{"compound": "Sc3HfSn8", "space_group": "C222, no. 21", "method": "DFT-r2SCAN", "shear modulus G [GPa]": 42, "Young's modulus [GPa]": 107}
{"compound": "Ba3TeO6 (barium orthotellurate)", "space_group": "P-1, no. 2", "method": "DFT-HSE06", "cell volume per atom [Å3/atom]": 17}
{"compound": "Ta2O5 (ditantalum pentoxide)", "space_group": "C2/m, no. 12", "experiment": "Ta2O5 (β): formation enthalpy = -489 kcal/mol (powder, 298.15 K, combustion bomb calorimetry)", "method": "DFT-HSE06", "enthalpy of formation [eV per atom]": -2.9}
{"compound": "Li5BeVSiO8", "space_group": "P-42m, no. 111", "method": "DFT-r2SCAN", "enthalpy of formation [eV per atom]": -2.6}
{"compound": "Ba2BiInSe5", "space_group": "Cmc21", "experiment": "volume = 30.29 Å³/atom (293 K, diffraction)", "method": "r2SCAN+rVV10", "cell volume per atom [Å3/atom]": 30}
{"compound": "TbIr3B2", "space_group": "P6/mmm, no. 191", "system": "(30-31) face", "method": "DFT-r2SCAN", "γ_surf [J m⁻²]": 2.1}
{"compound": "PrPaO4", "space_group": "C2/m, no. 12", "method": "DFT-r2SCAN", "density [g/cm3]": 8.68, "energy relative to the most stable decomposition products [meV atom⁻¹]": 20}
{"compound": "NiRu3Sb8", "space_group": "P2/m, no. 10", "system": "neutral missing nickel atom", "method": "DFT-r2SCAN", "ΔM_tot per vacancy [μ_B]": -1.97}
{"compound": "CrV3O9", "space_group": "C2/c", "system": "(100) surface", "method": "DFT-r2SCAN", "adsorption energy of H2O at a cation site [eV]": -1.44, "adsorption energy of NH3 at a cation site [eV]": -1.76}
{"compound": "MgBeI4", "space_group": "I222, no. 23", "system": "start: r²SCAN", "method": "GW (G0W0@r2SCAN)", "theoretical E_g [eV]": 6.2}
{"compound": "Fe2W3O12", "space_group": "R-3, no. 148", "method": "r2SCAN+U", "enthalpy of formation [eV per atom]": -2.0}
{"compound": "Ca24Mg7PtO32", "space_group": "Fmmm, no. 69", "system": "(131) face", "method": "DFT-r2SCAN", "γ_surf [J m⁻²]": 1.2}
{"compound": "Cs3VTe4", "space_group": "Pnma, no. 62", "method": "r2SCAN+rVV10", "percentage of the positive CTE contribution offset by negative-Grüneisen modes at 300 K (r2SCAN) [%]": 0.00}
{"compound": "rocksaline MgWN2", "method": "r2SCAN+rVV10", "density [g/cm3]": 10.20, "energy relative to the most stable decomposition products [meV atom⁻¹]": -228, "atomization energy per atom [eV per atom]": 6.09}
{"compound": "ScZrN2", "space_group": "P4/mmm, no. 123", "method": "DFT-r2SCAN", "bulk modulus K [GPa]": 242}
{"compound": "Ti6NiSb6", "space_group": "P-62m, no. 189", "method": "DFT-r2SCAN", "density [g/cm3]": 6.66, "energy relative to the most stable decomposition products [meV atom⁻¹]": 40, "atomization energy per atom [eV per atom]": 4.23, "N(E_F) [per eV per atom]": 0.58}